Computed values

formula	space group	case	experimental value	functional	remark	result
Cd2Pb2SSe3	P3m1	-	-	DFT-HSE06	-	mass density 5.781 g/cc; mean nearest-neighbour distance 2.725 Å; lattice parameter a 4.322 Å; cell length c 16.13 Å; mean Pb-site bond distance (CN = 4) 2.945 Å
monoclinic GaVO₄ (gallium vanadate)	P2/c	on the lattice of InVO4	-	DFT-HSE06	-	theoretical minimum direct band gap 2.909 eV
monoclinic MgCdZn₂Se₂S₂	C2	-2.25% biaxial strain in the (001) plane	-	DFT-PBEsol	-	volume per atom 22.4 Å³/atom
chalcopyrite ZnSnP2	I-42d	-	a = 5.65, c = 11.3 Å, density 4.527 g/cm³ (chalcopyrite, X-ray)	DFT-r2SCAN	-	lattice parameter a 5.647 Å; cell length c 11.32 Å; mass density 4.527 g/cc; mean nearest-neighbour distance 2.414 Å
monoclinic CaGe₃S₄	Pm	+1.2% biaxial strain in the (010) plane	-	rVV10	-	lowest zone-center optical phonon frequency (negative if imaginary) 37.17 cm⁻¹
trigonal Ni₂AuSn₂	P3m1	at 3 GPa	-	DFT-HSE06	-	volume per atom 16.4 Å³/atom
rhombohedral MgZn₃S₂Te₂	R3m	-	-	vdW-DF3-opt1	-	effective mass of electrons 0.12 m0
orthorhombic BaSrCuSb₂	Cmc2₁	-	-	rev-vdW-DF2	-	theoretical electronic band gap 0.00 eV
MgPb2S3	P3m1	-	-	DFT-PBEsol	-	volume per atom 29.5 Å³/atom
tetragonal Ta₅Rh	P4/mmm	-2% biaxial strain in the (001) plane	-	DFT-r2SCAN	-	volume per atom 17.0 Å³/atom
rhombohedral Pb₃SnO₆	R3̄	-	-	DFT (LDA)	without LO-TO splitting	top zone-centre optical mode 646 cm⁻¹
monoclinic LaPbSOCl	Pm	-	-	DFT-HSE06	-	mass density 5.401 g/cc; mean nearest-neighbour distance 2.558 Å; lattice parameter a 7.093 Å; b 4.138 Å; cell length c 9.262 Å; lattice parameter β (conventional cell) 103.7 degrees
monoclinic LiSO₃F (lithium fluorosulfonate)	C2/m	-	-	PBEsol0	-	theoretical minimum direct band gap 8.864 eV
monoclinic BaSr₂Zn₃O₆	C2	at 4.5 GPa	-	DFT-r2SCAN	-	volume per atom 15.0 Å³/atom
orthorhombic Au₃Cu₅	Cmmm	at 9 GPa	-	PET-MAD-S 1.6 (machine-learned potential)	-	lowest zone-center optical phonon frequency (negative if imaginary) 66.97 cm⁻¹
monoclinic Ta₉Sn₂Pb	C2/m	-	-	DFT-r2SCAN	-	ΔEf 0.07 eV/atom